Simulation summary

Crystal & Symmetry & System & Functional & Remark & Result & observed \\
\hline
YIn2N3 & #164 & - & PBE & - & effective mass of electrons 0.14 mₑ & - \\
Hf3GeSi2N8 & #6 & - & RPBE & doubtful: it includes the strain energy of another functional's geometry & heat of formation -0.7 eV per atom & - \\
WMoReS6 & - & free-standing 2D crystal, in-plane uniaxial ε = -2.4%, ⊥ shortest lattice translation & PET-OMat-S (machine-learned potential) & - & strain energy 6.192 meV atom⁻¹; 2D uniaxial stress σ (positive in tension) -2.886 N/m & - \\
ZrWGe2 & P-6m2 & - & PBE & - & ρ_calc 9.277 g/cm3; mean nearest-neighbour (NN) spacing 2.592 angstrom; unit-cell edge length a 3.961 angstrom; unit cell dimension c 5.536 angstrom; ⟨d⟩ from the Ge site to its 7 NNs 2.652 angstrom & - \\
platinum (Pt) & - & - & RPBE & - & D(E) averaged from about 0.2 eV below to about 0.2 eV above EF 1.937 states/eV per atom; Fermi velocity averaged over the Fermi surface 3.944 10⁵ m/s; Hill shear modulus 49.87 GPa; Hill-averaged Young's modulus 139.6 GPa; stiffness matrix element C11 285.2 GPa; stiffness matrix element C12 203.9 GPa & shear modulus = 61 GPa (polycrystal, 291 K, pure, cast), Young's modulus = 172 GPa (fcc), C11 = 347 GPa (cubic, single crystal, 298 K), C12 = 250.7 GPa (single crystal, 300 K) \\
ordered Sr0.5Ca0.5CuO2 & #123 & - & SevenNet-l3i5 (machine-learned potential) & - & volume 13 Å³/atom & - \\
MgZnO2 & Cm & - & r2SCAN+rVV10 & doubtful & hole effective mass mh* harmonically averaged over directions 1.058 mₑ & - \\
Ti12In2TlSn & P-6m2 & - & PBEsol & - & calculated energy gap 0.0 eV & - \\
Ba2PSbS6 & #225 & - & PBEsol & - & D(E) averaged from about 0.2 eV below to about 0.2 eV above EF 0.451 states/eV per atom & - \\
ordered K0.5Na0.5BiHf2O6 & #25 & +0.5% (100) biaxial strain & PBEsol & - & unit-cell edge length a 5.707 angstrom; lattice parameter b 8.249 angstrom; unit cell dimension c 5.919 angstrom; ρ_calc 8.260 g/cm3; mean nearest-neighbour (NN) spacing 2.105 angstrom; shortest O–neighbor distance in the first coordination shell 2.008 angstrom & - \\
ordered LiCuSe0.5Te0.5 & #99 & - & r²SCAN & - & ρ_calc 5.508 g/cm3; mean nearest-neighbour (NN) spacing 2.616 angstrom; unit-cell edge length a 4.023 angstrom; unit cell dimension c 6.475 angstrom; ⟨d⟩ from the Li site to its 9 NNs 2.883 angstrom & - \\
PtZrSSe3 & - & sheet, +0.75% biaxial strain in its plane & PBE & doubtful & ionization potential (IP) 5.5 eV & - \\
Y2GaIn2As & #38 & - & CHGNet 0.3.0 (machine-learned potential) & - & volume 24 Å³/atom & - \\
ordered W0.5Mo0.5Te2 & - & free-standing 2D crystal, biaxial in-plane strain ε = -1% & PBEsol+SOC & - & D(E) averaged from about 0.2 eV below to about 0.2 eV above EF 0.212 states/eV per atom & - \\
Cu2InGaS4 & I-4 & -1.5% biaxial strain in the (001) plane & PBE & - & effective mass of electrons 0.07 mₑ & - \\
Zn2PBr & #160 & [11-20], [1-100] shear strain component = +2.25% & vdW-DF-cx & - & strain energy 1.016 meV atom⁻¹; shear stress 0.611 GPa & - \\
CsRbO & #216 & -1% (001) biaxial strain & PBEsol & without LO-TO splitting & highest phonon wavenumber at q = 0 (without LO–TO splitting) 163 cm^-1 & - \\
Ru4GeSi3 & R3 & +1.5% uniaxial strain along [0001] & r²SCAN & - & strain energy 3.069 meV atom⁻¹; stress along the uniaxial loading direction (positive for tension) 4.906 GPa & - \\
AgIn & P-3m1 & +1% biaxial strain in the (0001) plane & PET-OMat-S (machine-learned potential) & - & volume 22 Å³/atom & - \\
ferroelectric lithium niobate & #161 & - & r²SCAN & - & volume 11 Å³/atom & volume = 10.62 Å³/atom (300 K, diffraction) \\
Na2PdC2 & P-3m1 & - & r²SCAN & - & volume 18 Å³/atom & - \\
ordered Sn0.2Si0.8C & #119 & [100], [001] shear strain component = +1.8% & PBE & - & lowest zone-centre optic mode frequency (negative when imaginary) 139.0 cm^-1 & - \\
Mn5Si3 & #193 & -3% (0001) biaxial strain & PET-OMat-S (machine-learned potential) & - & strain energy 21.86 meV atom⁻¹; average of the two in-plane principal stresses (tension taken as positive) -11.34 GPa & - \\
cubic rhenium trioxide & - & uniaxial [001] strain of -1% & LDA & - & Fermi velocity averaged over the Fermi surface 9.196 10⁵ m/s; strain energy 2.914 meV atom⁻¹; stress along the uniaxial loading direction (positive for tension) -7.241 GPa & - \\